DFT results

ordered SrTe$_{0.25}$Se$_{0.75}$ in Pmmm / MACE-MPA-0 (machine-learned potential) (remark: without LO-TO splitting) / maximum zone-center phonon frequency (no LO-TO splitting): 152 cm^-1
AgYLaNa in P4mm / PBEsol / elastic constant C$_{33}$: 27.73 GPa / elastic constant C$_{44}$: 20.55 GPa / direction-averaged ω$_p$: 2.832 eV / in-plane Drude plasma frequency: 3.030 eV / Drude ħω_p (c-axis component): 2.387 eV / orientation-averaged ρλ product: 18.28 10⁻¹⁶ Ω m²
HfTiCu in I4mm, +3% uniaxial strain along [100], other dimensions held / PET-OMat-S (machine-learned potential) / lowest zone-center optical phonon frequency (negative if imaginary): 125.3 cm^-1
AuBSe$_2$ in I-42d / MACE-MPA-0 (machine-learned potential) / mean atomic volume: 19.7 A^3/atom
ZnCaNa$_2$F$_6$ in Fm-3m / DD-r2SCANH+SOC / calculated E$_g$: 10.59 eV
ordered Cd$_{0.5}$Zn$_{0.5}$Se in Pmc2$_1$ / LDA / calculated smallest direct gap: 0.757 eV [measured: Cd0.5Zn0.5Se (alloy, F-43m): band gap 2.1 eV (experimental value quoted from Adachi's 2009 compilation)]
W$_4$Ti in I4/m / r2SCAN (remark: without LO-TO splitting) / maximum zone-center phonon frequency (no LO-TO splitting): 296 cm^-1
ZrLa$_2$MgO$_6$ in R3 / optB86b-vdW (remark: doubtful) / mean atomic volume: 13.2 A^3/atom
BaSrF2Br2 in P4mm / PET-MAD-S 1.6 (machine-learned potential) / formation energy from the elements: -3.49 eV per atom
VTiI$_6$ in P-31m / PBEsol+SOC (remark: not the ground state) / calculated E$_g$: 0.00 eV
CaCo2Si2 in I4/mmm, +2% uniaxial strain along [110] / BEEF-vdW / mean atomic volume: 15.2 A^3/atom
Ga$_2$AlZr$_6$C$_3$ in C2/m / LAK / density of states within about 0.4 eV of the Fermi energy: 0.325 states/eV per atom
MgCdSSe in P3m1, -1.5% biaxial strain in the (0001) plane / PBEsol / E(ε) − E(0): 3.335 meV/atom / mean in-plane stress σ$_∥$ (positive = tensile): -1.327 GPa
Sc$_2$OSeF$_2$ in R-3m / r2SCAN / mean atomic volume: 13.2 A^3/atom
GaCu$_3$S$_4$ in I-42m / HSE06 / calculated E$_g$: 0.00 eV
InScCdO$_4$ in Imma / LDA / formation energy from the elements: -2.46 eV per atom
GaZr$_2$ in P6$_3$/mmc / vdW-DF-cx / density of states within about 0.2 eV of the Fermi energy: 0.942 states/eV per atom
tin dioxide (SnO$_2$) in Ibam, 6 GPa / r2SCAN+rVV10 / calculated smallest direct gap: 1.151 eV [measured: SnO2 (rutile, P42/mnm) at ambient pressure: band gap 3.7 eV]
AsPO$_2$F$_2$ in P1 / r2SCAN+D3(BJ) / mean atomic volume: 15.3 A^3/atom
LiYOSe in R3m / r2SCAN / lowest zone-center optical phonon frequency (negative if imaginary): 121.4 cm^-1 / average high-frequency dielectric constant: 4.893 / n$_{avg}$ (long-wavelength limit, mean over directions): 2.212 / birefringence (n$_e$ − n$_o$): -0.153
GaZn$_3$Sc$_4$ in R-3m / r2SCAN / resistivity ρ at 300 K: 26.2 uOhm cm
ordered Ba$_{0.75}$Sr$_{0.25}$ in P4/mmm / WC / formation energy from the elements: -0.01 eV per atom
HgCu$_2$Te$_2$ in Pmmn / HSE06 / formation energy from the elements: 0.01 eV per atom
ordered Ge$_{0.25}$Si$_{0.75}$ in P3m1, under biaxial strain of +2.4% in the (0001) plane, other dimensions fixed / ωB97X / calculated E$_g$: 5.17 eV
ordered InSn$_{0.5}$Ge$_{0.5}$Te$_3$ in P31m / rVV10 / mean atomic volume: 34.2 A^3/atom
MgScPtAu in F-43m / PBEsol / mean atomic volume: 17.2 A^3/atom
GaZn$_2$Pt in P6$_3$/mmc / PET-OMat-S (machine-learned potential) / bulk elastic modulus: 113 GPa
NbSc$_3$N$_4$ in Cmmm / PBEsol / lowest zone-center optical phonon frequency (negative if imaginary): 194.6 cm^-1
ScMgNO in P4/mmm, 5 GPa / LDA / calculated E$_g$: 0.65 eV
FeAlSr$_2$O$_6$ in Fm-3m / HSE06 (remark: not the ground state) / bulk elastic modulus: 179 GPa
CuRuTi$_2$ in Fm-3m / LDA / lowest zone-center optical phonon frequency (negative if imaginary): 146.0 cm^-1
CuScHf in P4/mmm / PET-OMat-S (machine-learned potential) (remark: without LO-TO splitting) / maximum zone-center phonon frequency (no LO-TO splitting): 194 cm^-1